## Cu2MnIn in Fm-3m
GGA-PBE results
magnetic moment per atom: 0.94 Bohr magnetons per atom
expt.: saturation moment per atom 1 μB (moment per Mn)

## NaIn2GaF6 in Fm-3m
r²SCAN results
magnetic moment per atom: 0.00 Bohr magnetons per atom

## rhombohedral vanadium iodide VI₂ in R-3m
r2SCAN+rVV10 results
magnetic moment per atom: 0.00 Bohr magnetons per atom

## rhombohedral titanium tungsten boride Ti₃W₂B₁₀ in R-3m
GGA-PBE results
magnetic moment per atom: 0.00 Bohr magnetons per atom

## CsCr3As3 in P21/m
r2SCAN+rVV10 results
magnetic moment per atom: 0.34 Bohr magnetons per atom

## Ce2Fe15Ga2 in R-3m
r²SCAN results
magnetic moment per atom: 1.88 Bohr magnetons per atom

## ScAuSi in P-6m2
GGA-PBE results
magnetic moment per atom: 0.00 Bohr magnetons per atom

## tetragonal sodium lithium barium fluoride NaLiBa₂F₆ in I4/m
r²SCAN results
magnetic moment per atom: 0.00 Bohr magnetons per atom

## rhombohedral lithium scandium titanium oxide LiScTi₃O₈ in R3m
r²SCAN results
magnetic moment per atom: 0.00 Bohr magnetons per atom

## tetragonal AsBO₄ in I-42m
r2SCAN+rVV10 results
magnetic moment per atom: 0.00 Bohr magnetons per atom

## monoclinic Ge₂MgO₆Pb in C2/m
r2SCAN+rVV10 results
magnetic moment per atom: 0.00 Bohr magnetons per atom

## orthorhombic europium iodide EuI₂ in Pnma
r²SCAN results
magnetic moment per atom: 2.33 Bohr magnetons per atom